First-principles data

| compound | symmetry | case | method | remark | result | experiment |
|---|---|---|---|---|---|---|
| Zr3TiN2 | Amm2 | (010) surface, 3.8 Å film | PET-OMat-S (machine-learned potential) | - | surface energy σ 2.04 J m-2 | - |
| ZnMgSi2O6 | R3 | Ga dopant on a Si site (site 2 of 2), 25% Ga-doped | PBE | doubtful | total spin moment per cell 0.999 Bohr magnetons; largest atomic spin magnetic moment 0.143 Bohr magnetons | - |
| ilmenite TiMgO3 | - | - | PBEsol | - | atomic volume 10.2 A^3/atom | volume 10.25 Å³/atom (diffraction) |
| Pb3S2Se | I4/mmm | - | PET-OMAD-S (machine-learned potential) | - | atomic volume 26.6 A^3/atom | - |
| Zn4CdS3Te2 (11-20) | R3m | film thickness 8.3 Å | LDA | - | IP 5.76 eV | - |
| TiHf2S6 | C2/m | 2D form, 2L | PBE+D3(BJ) | - | effective mass of electrons 0.54 m0 | - |
| HfZrC2 | R-3m | - | PBE | doubtful | electronic density of states near the Fermi level (within about 0.4 eV) 0.142 states/eV per atom | - |
| Al2InSb3 | Cm | neutral Al antisite on the In site, 30-atom supercell, referenced to the pure elements | PBEsol+D3(BJ) | doubtful: it includes the strain energy of another functional's geometry | defect formation enthalpy ΔHf 0.04 eV | - |
| Ga2AlInAsPSb2 | Cm | - | PBEsol | - | mean nearest-neighbour (NN) distance of gallium for a coordination number of 4 2.551 angstrom; mean nearest-neighbour (NN) distance of aluminum for a coordination number of 4 2.563 angstrom | - |
| NbZrC2 | R-3m | - | RPBE | - | electronic density of states near the Fermi level (within about 0.4 eV) 0.307 states/eV per atom | - |
| BiSb3Te6 | Cm | neutral Sb vacancy defect (site 1 of 3), 30-atom supercell, referenced to the pure elements | MACE-MPA-0+D3(BJ) (machine-learned potential) | - | defect formation enthalpy ΔHf 1.13 eV | - |
| Sn4PdNiAg10 | Fmm2 | - | LDA | - | atomic volume 16.9 A^3/atom | - |
| BiIn7Ag4 | Amm2 | - | optB88-vdW | doubtful: it includes the strain energy of another functional's geometry | ΔHf 0.02 eV per atom | - |
| In2AlP2As | P3m1 | Si substituting for As, 1 in 4 | MS2 | doubtful: the moment doesn't fit the electron count, so bands are partly filled on this k-mesh | calculated largest energy gap near the Fermi level 0.717 eV; calculated occupied-unoccupied gap 0.000 eV | - |
| rock-salt ScN | Fm-3m | - | PBE | doubtful | polycrystalline shear modulus in the Voigt-Reuss-Hill approximation 152.1 GPa; VRH Young's modulus 361.3 GPa; elastic stiffness constant C11 376.3 GPa; elastic stiffness constant C12 101.3 GPa; elastic stiffness constant C44 162.7 GPa; Hill-averaged Poisson ratio 0.188 | - |
| Al4Ga4Sb7As | R3m | - | PET-MAD-S 1.6 (machine-learned potential) | - | bulk modulus B 52 GPa | - |
| NaCl-type GaN (001) | - | film thickness 8.5 Å | WC | - | conduction band minimum below the vacuum level 4.53 eV | GaN (P63mc): electron affinity 4.11 eV (n-type) |
| Al5P2As3 (11-20) | R3m | film thickness 8.0 Å | vdW-DF2 | - | IP 5.61 eV | - |
| NiRuGeSi (100) | P2_1 | film thickness 4.7 Å | vdW-DF | doubtful: it includes the strain energy of another functional's geometry | surface energy σ 1.20 J m-2 | - |
| Ni2RuSi6 (100) | I4/mmm | film thickness 3.9 Å | PBEsol | - | work function 4.54 eV | - |
| Li2KPS4 (100) | I-42m | film thickness 16.3 Å | HSE06@PBE | - | IP 6.54 eV | - |
| HfO2 (100) | P4_2/nmc | film thickness 19.7 Å | PBEsol | - | conduction band minimum below the vacuum level 1.94 eV | HfO2 (phase not stated): electron affinity 2.5 eV |
| ZnMgF4 | Cmmm | Ga dopant on a Zn site, 1-in-4 doping, with -2% equibiaxial strain parallel to (001), a {001} plane of the underlying tetragonal lattice | PBE | - | a-axis lattice constant 6.568 angstrom; lattice parameter b 6.591 angstrom; lattice constant c 3.235 angstrom; doped-site bond distance d_avg, averaged over the 6 nearest neighbours 2.107 angstrom; change in average atomic volume 1.460 % | - |
| AlCuCo (100) | I4mm | film thickness 7.2 Å | PBE | - | work function 4.32 eV | - |